Calculated properties

NaIn4I5 (space group R-3m), +1.2% equibiaxial strain in (0001) / DFT (r2SCAN) / average volume per atom 41 Å^3/atom
RuRh (space group Pmma) / DFT (r2SCAN) / average volume per atom 14 Å^3/atom
Ti4NbCu3 (space group P4/mmm) / MACE-MPA-0 (machine-learned potential) (remark: doubtful: it relaxed to a cell whose proportions differ from the given one's by over 8%) / average volume per atom 15 Å^3/atom
Pd4Cu3Sn2 (space group C2/m) / PET-OMat-S (machine-learned potential) / average volume per atom 15 Å^3/atom
V4WC4P (space group R-3m) / HSEsol / average volume per atom 10 Å^3/atom
ilmenite NiTiO3 (space group R-3), at 12 GPa / hybrid DFT (HSE06) / average volume per atom 10 Å^3/atom [lab value: NiTiO3 (R-3) at ambient pressure: volume 10.11 Å³/atom (diffraction)]
cubic KCdF3 (space group Pm-3m) / hybrid DFT (HSE06) / average volume per atom 17 Å^3/atom [lab value: KCdF3 (Pnma): volume 16.13 Å³/atom (diffraction)]
La4In5Se13 (space group Pbam) / DFT (r2SCAN) / average volume per atom 27 Å^3/atom
Mo5Cu3Ni2 (space group Cm), at 10 GPa / DFT (PBEsol) / average volume per atom 13 Å^3/atom
Ag2HfSe3 (space group C2/m), P = 3 GPa / PET-OMat-S (machine-learned potential) / average volume per atom 23 Å^3/atom
C4H6N4O4 (space group R-3), P = 4 GPa / r2SCAN+D4 / average volume per atom 8 Å^3/atom [lab value: C4H6N4O4 (R-3) at ambient pressure: volume 9.41 Å³/atom (293 K, diffraction)]
Ta2Si (space group I4/mcm), +0.8% uniaxial strain along [100] / PET-MAD-S 1.6 (machine-learned potential) / average volume per atom 16 Å^3/atom
NbNi2Cu3Al2 (space group P3m1) / PET-OMat-S (machine-learned potential) / average volume per atom 14 Å^3/atom
CuBC4N4 (space group P-43m) / LAK / average volume per atom 16 Å^3/atom
Zr3Se2 (space group I4/mmm), P = 4.5 GPa / rVV10 / average volume per atom 21 Å^3/atom
PdTeO3 (space group P21/m), +1% equibiaxial strain in (001) / rev-vdW-DF2 / average volume per atom 15 Å^3/atom
Mo3Ir (space group P3m1) / MACE-MPA-0 (machine-learned potential) / average volume per atom 15 Å^3/atom
CaPS3 (space group R-3) / r2SCAN+D3(BJ) / average volume per atom 23 Å^3/atom
MoNi5 (space group P-62m) / MACE-MPA-0 (machine-learned potential) / average volume per atom 12 Å^3/atom
Cu2HgGeSeS2Te (space group Cm) / hybrid DFT (HSE06) / average volume per atom 23 Å^3/atom
Y2PdAg (space group Fm-3m) / PET-OMat-S (machine-learned potential) / average volume per atom 23 Å^3/atom
Fe2Co9Pd (space group P3m1), -1% [0001] uniaxial strain / EAM (force field) / average volume per atom 12 Å^3/atom
Sr2CuZn2Sb3 (space group P63/mmc), P = 1.5 GPa / DFT (PBEsol) / average volume per atom 25 Å^3/atom
SnO (space group P63mc) / DFT (LDA) / average volume per atom 18 Å^3/atom [lab value: SnO (P4/nmm): volume 18.13 Å³/atom (296 K, diffraction)]